DFT results

Compound; Space group; Functional; Result; experiment
VHoO₄; I4₁/amd; BLYP; "lattice constant a 7.225 Å; lattice constant c 6.355 Å"; a = 7.122, c = 6.289 Å (tetragonal zircon type, 300 K, powder XRD)
chalcopyrite AlAgSe₂; -; revPBE+D3; "lattice constant a 5.965 Å; lattice constant c 10.722 Å"; a = 5.968 Å
D024 Pd₃Zr; P6₃/mmc; HSE06 hybrid DFT; "lattice constant a 5.631 Å; lattice constant c 9.268 Å"; a = 5.61 Å (hP16)
monoclinic LiBO₂; -; vdW-DF3-opt2; "lattice constant a 5.863 Å; lattice constant b 4.375 Å; lattice constant c 6.348 Å; cell angle β 115.90 degrees"; a = 5.853, b = 4.346 Å (monoclinic, infinite BO2 chains, single crystal, P2_1/c setting, single-crystal XRD, on the paper's own axes)
Hg₃Tl₂Se₄; C2/c; optB88-vdW; "lattice constant a 12.245 Å; lattice constant b 7.058 Å; lattice constant c 13.581 Å; cell angle β 116.58 degrees"; -
alpha-Al₂O₃; R3̄c; revPBE; "lattice constant a 4.834 Å; lattice constant c 13.201 Å"; a = 4.758, c = 12.991 Å (sapphire, 298 K)
eitelite Na₂MgC₂O₆; -; PBE+D3; "lattice constant a 4.952 Å; lattice constant c 16.346 Å"; a = 4.938, c = 16.388 Å (298 K, synchrotron powder XRD)
triclinic WCuO₄; P1̄; r²SCAN0; "lattice constant a 4.705 Å; lattice constant b 4.847 Å; lattice constant c 5.825 Å; cell angle α 88.27 degrees; cell angle β 82.41 degrees; cell angle γ 87.27 degrees"; a = 4.709, b = 5.845, c = 4.884 Å (triclinic cuproscheelite, powder x-ray diffraction, on the paper's own axes)
Sr2YNbO6; P21/c; HSE06 hybrid DFT; "lattice constant a 5.791 Å; lattice constant b 5.873 Å; lattice constant c 10.044 Å; cell angle β 125.00 degrees"; -
C15 ZrV2; Fd-3m; revTPSS; lattice constant a 7.291 Å; a = 7.419 Å (diffraction)
chalcopyrite CdSiAs₂; -; DFT-LDA; "lattice constant a 5.809 Å; lattice constant c 10.905 Å"; a = 5.884, c = 10.882 Å (chalcopyrite, 298 K)
hexagonal close-packed Re; -; HSE06 hybrid DFT; "lattice constant a 2.748 Å; lattice constant c 4.444 Å"; a = 2.758 Å (hexagonal)